Calculated properties

Q: What does DD-r2SCANH give for hexagonal LaBr3 in P6_3/m?
A: The calculated largest Eg near the Fermi energy is 5.627 eV and the calculated HOMO-LUMO gap is 5.627 eV.
In the lab, it shows an optical gap of 5.4 eV (10 K, synchrotron luminescence excitation spectra).

Q: What does PBEsol give for a neutral K self-interstitial in potassium copper telluride (KCuTe) in P-6m2 (24 atoms/cell)?
A: The calculated largest Eg near the Fermi energy is 0.317 eV and the calculated HOMO-LUMO gap is 0.000 eV.

Task: estimate the revPBE0 result for MgZn2Hg2S3Se2 in C2.
Answer: calculated electronic band gap 2.43 eV

Q: What does OFR2 give for intermetallic Zr2PdAl in P4/mmm?
A: The electronic DOS in a window of about ±0.2 eV centered on the Fermi energy is 0.733 states/eV per atom.

Q: What does rev-vdW-DF2 give for a neutral Au vacancy in AuCu5 in Cmmm (36-atom cell)?
A: The electronic DOS in a window of about ±0.4 eV centered on the Fermi energy is 0.308 states/eV per atom.

Task: estimate the HSE06 result for zirconium tungsten cobalt silicide (ZrWCoSi2) in I-4m2.
Answer: electronic DOS in a window of about ±0.2 eV centered on the Fermi energy 0.330 states/eV per atom, spin polarization ratio near the Fermi energy 0.52 % and maximum local spin moment 1.905 μB

Task: estimate the r2SCAN result for P substituting for Si (next to 2 Ge and 2 Si) in Si2GeSn in I212121 (1 in 16).
Answer: lattice constant a 5.789 Å, b 5.786 Å, cell parameter along the c axis 11.49 Å, average distance from the dopant site to its 4 nearest neighbors 2.407 Å and relative change in mean atomic volume -0.033 %

Q: What does r2SCAN give for a Pb atom occupying an Al lattice site in intermetallic CaAuAl2 in Cmcm (1 out of 16)?
A: The ΔE_sub is 0.57 eV.

Q: What does MEAM (force field) give for the (110) surface plane of intermetallic Mn2Fe in C2/m (11.7 Å slab)?
A: The γ_surf is 1.85 J m-2.

Task: estimate the r2SCAN result for intermetallic Sr8Ag in I4/mmm.
Answer: atomic volume 49.4 Å3/atom

Q: What does vdW-DF3-opt1 give for intermetallic RhPt2Cu5 in I4/mmm?
A: The electronic DOS in a window of about ±0.4 eV centered on the Fermi energy is 0.818 states/eV per atom.

Q: What does PBEsol give for intermetallic TiHf5Zr3 in P-62m?
A: The atomic volume is 21.0 Å3/atom.

Q: What does r2SCAN give for the (001) surface plane of niobium silicide (NbSi) in P2_13 (7.5 Å slab)?
A: The mean nearest-neighbour distance is 2.608 Å, the height difference between the highest and lowest nuclei in the film is 5.681 Å and the shortest interatomic contact is 2.584 Å.

Q: What does HSE06 give for a Li atom occupying an Ag lattice site in intermetallic Sr7Ag3 in P6_3mc (8.33% Li doping)?
A: The electronic DOS in a window of about ±0.4 eV centered on the Fermi energy is 0.736 states/eV per atom.

Q: What does HSE06 give for the (001) surface plane of radium chromium sulfide (RaCrS2) in P4/nmm (9.1 Å slab) (remark: doubtful: it includes the strain energy of another functional's geometry)?
A: The γ_surf is 0.34 J m-2.

Task: estimate the r2SCAN+SOC result for the (100) surface plane of francium rubidium tantalum telluride (FrRb2TaTe4) in I-42m (8.7 Å slab) (remark: doubtful: it includes the strain energy of another functional's geometry).
Answer: γ_surf 0.17 J m-2

Task: estimate the r2SCAN+SOC result for a Ge atom occupying an In lattice site in intermetallic LaZn2In in Pmma (1 out of 8).
Answer: electronic DOS in a window of about ±0.4 eV centered on the Fermi energy 0.428 states/eV per atom

Q: What does PBEsol+DMFT give for a vanadium atom occupying a Sn lattice site in rock salt SnTe in Fm-3m (1 out of 16)?
A: The largest lasting magnetic moment of any d shell in the paramagnetic regime is 3.206 μB and the largest instantaneous d-shell magnetic moment is 3.363 μB.

Task: estimate the PBEsol result for intermetallic Ti2TaMn in P4/mmm.
Answer: atomic volume 14.9 Å3/atom

Q: What does MACE-MPA-0 (machine-learned potential) give for a neutral S vacancy in gersdorffite (NiAsS) in P2_13 (vs. pure elements, 24 atoms/cell)?
A: The E_form is 1.89 eV.

Q: What does AM05 give for a Cs atom occupying a Rb lattice site in elpasolite Rb2KNiF6 (1 out of 8)?
A: The electronic DOS in a window of about ±0.4 eV centered on the Fermi energy is 0.295 states/eV per atom, the spin polarization ratio near the Fermi energy is 87.94 %, the total magnetization of the cell is 4.002 μB and the maximum local spin moment is 0.752 μB.

Task: estimate the mBEEF result for iron boride (FeB) in Cmcm.
Answer: electronic DOS in a window of about ±0.4 eV centered on the Fermi energy 0.483 states/eV per atom, spin polarization ratio near the Fermi energy -47.28 % and maximum local spin moment 1.967 μB
Experimentally, FeB (Pnma) has an ordered moment of 1.1 μB (for Fe, 4 K, magnetisation).

Task: estimate the LDA result for the (100) surface of Al5P2Sb3 in I-4m2 (4.2 Å film) (remark: doubtful: it includes the strain energy of another functional's geometry).
Answer: γ_surf 0.65 J m-2

Q: What does HSE06 give for the (100) surface of Al5P2As3 in C2 (8.8 Å film)?
A: The calculated direct gap Eg,dir is 1.038 eV.

Q: What does mBEEF give for a La atom occupying a Ba lattice site in barium silicide (BaSi2) in R-3m (1 out of 8) (remark: doubtful)?
A: The electronic DOS in a window of about ±0.4 eV centered on the Fermi energy is 0.218 states/eV per atom.

Task: estimate the PET-OMat-S (machine-learned potential) result for zirconium iron nitride (Zr3FeN) in Cmcm.
Answer: modulus of rigidity (Hill average) 64.64 GPa, Young's modulus E in the Hill approximation 169.2 GPa, Poisson's ratio (Voigt–Reuss–Hill average) 0.309, longitudinal sound velocity vl (polycrystalline) 5.750 km/s, S-wave velocity of the polycrystalline material 3.025 km/s and θD from the mean sound velocity 398.4 K

Task: estimate the SevenNet-l3i5 (machine-learned potential) result for the (10-10) surface plane of intermetallic KPbBi in P6_3mc (8.1 Å slab).
Answer: γ_surf 0.25 J m-2

Task: estimate the PBEsol result for Mn5Si in P4/mmm.
Answer: magnetic moment 0.44 μB per atom

Task: estimate the PET-OMat-S (machine-learned potential) result for a neutral Zn-on-Co antisite defect (next to 6 Co, 5 Si and 2 Zn) in cobalt zinc silicide (Co4ZnSi3) in R3 (vs. pure elements, 32 atoms/cell).
Answer: E_form 1.04 eV

Q: What does PBEsol give for MgZn2SSe2 in I-4m2?
A: The direction-averaged hole mass mh (harmonic mean) is 0.349 m_0, the modulus of rigidity (Hill average) is 23.07 GPa, the Young's modulus E in the Hill approximation is 61.58 GPa, the single-crystal elastic constant C11 is 103.1 GPa and the single-crystal elastic constant C12 is 30.05 GPa.

Q: What does OFR2 give for the (10-10) surface plane of intermetallic Mn5Rh in P-62m (15.1 Å slab)?
A: The WF is 4.32 eV.

Q: What does r2SCAN give for the (010) surface of InGaAl3Sb5 in Cm (8.8 Å film)?
A: The calculated direct gap Eg,dir is 1.030 eV.